Calculated properties

## Sr2Ta2O7(211) surface [Fd-3m, No. 227]
r2SCAN results
ionization potential: 5.2 eV

## Ni4Ge3Si(102) surface [P2_1/m, No. 11], without spin polarization
r2SCAN results
work function: 5.0 eV

## Sr2HfO4(001) surface [P4_2/ncm, No. 138]
r2SCAN results
ionization potential: 4.3 eV

## AcS(100) surface [Fm-3m, No. 225]
r2SCAN results
work function: 1.7 eV

## PdInSn(100) surface [F-43m, No. 216]
r2SCAN results
surface energy: 0.9 J/m²

## VMo2O6 [P42/mnm]
r2SCAN results
density: 5.89 g/cm³
energy above competing phases: 29 meV/atom
cohesive energy: 5.93 eV/atom
states at Fermi level: 0.31 per eV per atom

## Rb4Mg3Cl10 [I4/mmm, No. 139]
evGW0 from r²SCAN results
least direct gap by evGW0: 8.78 eV

## CaSc2O4 [Pnma, No. 62]
G0W0 from r²SCAN results
calculated band gap by G0W0: 6.09 eV

## KY3H4F6 [Fm-3m]
HSE06 results
volume: 13 Å³ per atom

## In4GeS4(111) surface [Pa-3, No. 205]
r2SCAN results
ionization potential: 5.7 eV

## CaMgAlPN4 [I-4, No. 82]
DD-r²SCANH results
excess of the least direct gap over the band gap by DD-r2SCANH: 0.43 eV

## W5B6 [P6_3/mmc, No. 194]
r2SCAN results
bulk modulus: 307 GPa

## CsSr5N10 [P4/mmm]
r²SCAN+rVV10 results
calculated band gap: 0.0 eV

## LiB6N4 [P-3m1, No. 164]
r2SCAN results
volume: 9 Å³ per atom

## (H3O)6Sn2SbCl18·24H2O [P-1, No. 2]
HSE06 results
calculated band gap: 1.0 eV

## In3SnTe3I2 [P3m1, No. 156], point defect H_i
the study of a defect (r²SCAN+rVV10, against HSE06's band edges) results
defect's formation energy in mid-gap, under the growth that favours it: 1.57 eV

## wurtzite InSb
r²SCAN+rVV10, with faces that a learned potential relaxed and DFT didn't results
formation energy of a 5 nm particle, from slabs that a learned potential relaxed and DFT didn't: -0.029 eV per atom

## Ca2Zn2As2S [R-3m, No. 166], point defect V_S^{×}
r²SCAN+rVV10 results
change of the net moment by a vacancy: 0.00 μB

## AgBiTe2 [R-3m, No. 166]
r²SCAN+rVV10 results
volume: 29 Å³ per atom
experiment: AgBiTe2 (P-3m1): volume 29.89 Å³/atom (diffraction)

## CuCr2O7 [P21]
r²SCAN+U+rVV10 results
bulk modulus: 22 GPa

## TaAsO4 [Pna2_1, No. 33]
r2SCAN results
calculated least direct gap: 3.48 eV

## Ca2Bi10O17 [P1, No. 1]
r²SCAN+rVV10 results
volume: 17 Å³ per atom

## MgZr3N(100) surface [Pm-3m, No. 221]
r2SCAN results
surface energy: 1.6 J/m²

## Ca2TeSe [Pmmn, No. 59]
r²SCAN+rVV10 results
density: 4.13 g/cm³
energy above competing phases: 23 meV/atom
cohesive energy: 4.52 eV/atom